{"formula": "NbSnS2Se2", "sg": "P3m1", "xc": "rev-vdW-DF2", "unit-cell parameter a [Å]": 3.600, "cell length c [Å]": 11.98, "density [g/cm3]": 5.357, "avg. NN distance r_NN [Å]": 2.585}
{"formula": "Ag3Cu3Sn2", "sg": "P-6m2", "xc": "MACE-MPA-0 (machine-learned potential)", "cell volume per atom [Å^3/atom]": 17.1}
{"formula": "W4NbC5", "sg": "I4/mmm", "xc": "DFT-PBE", "formation enthalpy [eV atom⁻¹]": 0.06}
{"formula": "InGaPSb", "sg": "R3m", "xc": "MACE-MPA-0 (machine-learned potential)", "cell volume per atom [Å^3/atom]": 28.0}
{"formula": "delta-NbN", "xc": "PET-OMAD-S (machine-learned potential)", "incompressibility [GPa]": 350, "measured": "bulk modulus = 348 GPa"}
{"formula": "ScN", "sg": "Fm-3m", "case": "-2% uniaxial strain along [111]", "xc": "DFT-PBEsol", "electronic density of states near the Fermi level (within about 0.2 eV) [states/eV per atom]": 0.033, "strain energy [meV/atom]": 5.852, "uniaxial stress (+ tensile, − compressive) [GPa]": -7.995}
{"formula": "Cd4N6ICl", "sg": "C2", "xc": "DFT-PBE", "formation enthalpy [eV atom⁻¹]": 0.49}
{"formula": "yavapaiite-type BaSnP2O8", "case": "+1.6% uniaxial strain along [001]", "xc": "DFT-PBEsol", "strain energy [meV/atom]": 1.194, "uniaxial stress (+ tensile, − compressive) [GPa]": 1.686}
{"formula": "AlAgCu", "sg": "Imma", "xc": "DFT-r2SCAN", "remark": "doubtful: it includes the strain energy of another functional's geometry", "formation enthalpy [eV atom⁻¹]": 0.12}
{"formula": "TiCrN2", "sg": "Imma", "xc": "DFT-PBEsol", "formation enthalpy [eV atom⁻¹]": -1.26}
{"formula": "ScAl3N4", "sg": "Cm", "xc": "DFT-PBEsol", "cell volume per atom [Å^3/atom]": 11.3}
{"formula": "Li7ZrO6", "sg": "R3", "xc": "WC", "remark": "doubtful: it includes the strain energy of another functional's geometry", "formation enthalpy [eV atom⁻¹]": -2.11}